Formula	Space group	System	Functional	Remark	Result	experiment
Sr2AuC	Cmcm	-	DFT (r2SCAN)	-	electronic density of states near the Fermi level (within about 0.2 eV) 0.689 states/eV per atom	-
YScIn2N4	R-3m	-	DFT-PBE	-	calculated lowest direct band-gap energy E_dir 1.374 eV	-
KSrLaWO6	F-43m	-	GW (G0W0 from PBE)	-	calculated bandgap 3.76 eV	-
Sn2Te3Se	R-3m	-	DFT (r2SCAN)	-	C44 11.93 GPa; Voigt-Reuss-Hill Poisson ratio ν_VRH 0.314; longitudinal wave speed c_L in a polycrystal 2.682 km s⁻¹; transverse elastic wave velocity in the polycrystal 1.398 km s⁻¹; Debye temperature derived from elastic moduli 146.1 K	-
TiMo2ReS8	Pmm2	+1% biaxial strain parallel to (010)	GFN1-xTB (tight binding)	-	electronic density of states near the Fermi level (within about 0.4 eV) 0.578 states/eV per atom	-
CuAl5	P-3m1	uniaxial strain ε = -3% along [0001]	EAM (force field)	without LO-TO splitting	ω_max(Γ) 303 cm-1	-
B2 OsSi	-	shear strain of +3% between the [110] and [001] directions	PBE+SOC	doubtful	electronic density of states near the Fermi level (within about 0.2 eV) 0.117 states/eV per atom	-
ZrTiPd2Sn2	P-4m2	-	DFT-PBEsol	-	lowest optical phonon frequency at Γ (imaginary shown as negative) 100.9 cm-1	-
AuNaTe4	P2/c	at 2 GPa	DFT (r2SCAN)	-	length of lattice vector a 9.230 Å; length of lattice vector b 4.528 Å; unit cell dimension c 10.11 Å; volumetric mass density 6.633 g/cm³; mean nearest-neighbour (NN) spacing 2.732 Å; shortest Te–X distance (X in the first shell) 2.658 Å	-
GeSc2TiO6	R3	-	DFT-PBE	doubtful	CBM effective mass 2.51 m_0	-
wurtzite GaAs	P63mc	-1% biaxial strain parallel to (10-10)	GW (G0W0 from PBE)	-	calculated lowest direct band-gap energy E_dir 1.202 eV	unstrained GaAs (zincblende, F-43m): band gap = 1.4 eV
Fe7Co	Im-3m	+1% biaxial strain parallel to (001)	DFT-PBEsol	-	electronic density of states near the Fermi level (within about 0.2 eV) 0.831 states/eV per atom; DOS spin polarization near E_F 27.16 %; maximum atom-resolved spin moment 2.351 μ_B; ΔE vs. the undeformed cell 2.031 meV/atom; average in-plane stress (tensile positive) 3.069 GPa	-
ScPtNiSi2	I4mm	-	MACE-MPA-0 (machine-learned potential)	-	arithmetic mean of the Voigt and Reuss shear moduli 24.27 GPa; Hill Young's modulus E_H 68.73 GPa; C11 160.1 GPa; C12 109.7 GPa; C13 145.4 GPa; C33 172.6 GPa	-
Mn2SSe	R-3m	-	DFT (r2SCAN)	-	magnetic moment 0.00 μ_B/atom	-
Hf3ZrO8	P-42m	-0.5% biaxial strain parallel to (001)	DFT-PBE	doubtful	directionally averaged hole effective mass (harmonic mean) 1.266 m_0	-
TiWN	P3m1	-	RPBE	-	ΔE_f -0.79 eV/atom	-
delta-WN	P-6m2	at 8 GPa	DFT-PBE	-	(V − V_0)/V_0 -2.027 %	-
PtGe2	Pnnm	-1% biaxial strain parallel to (001)	DFT-PBEsol	-	V/N 17.3 Å3/atom	unstrained PtGe2 (Pnnm): volume = 17.39 Å³/atom (diffraction)
KLiMn2O4	Pmm2	-	SevenNet-0 (machine-learned potential)	-	V/N 12.6 Å3/atom	-
Tl2ClI	Amm2	-	r2SCAN+rVV10	-	V/N 34.5 Å3/atom	-
InGaN2	P3m1	-	DFT-PBEsol	-	C33 308.5 GPa; C44 59.81 GPa	-
PdAuPb4Sb4	C222	-	MACE-MPA-0 (machine-learned potential)	without LO-TO splitting	ω_max(Γ) 108 cm-1	-
NaAu2	Fd-3m	at 2.5 GPa	DFT-PBEsol	-	electronic density of states near the Fermi level (within about 0.2 eV) 0.225 states/eV per atom; arithmetic mean of the Voigt and Reuss shear moduli 35.91 GPa; Hill Young's modulus E_H 96.27 GPa; C11 133.4 GPa; C12 83.93 GPa; C44 46.09 GPa	-
Ce2TiO6	P-3m1	-	BLYP+U	-	lowest optical phonon frequency at Γ (imaginary shown as negative) -205.6 cm-1	-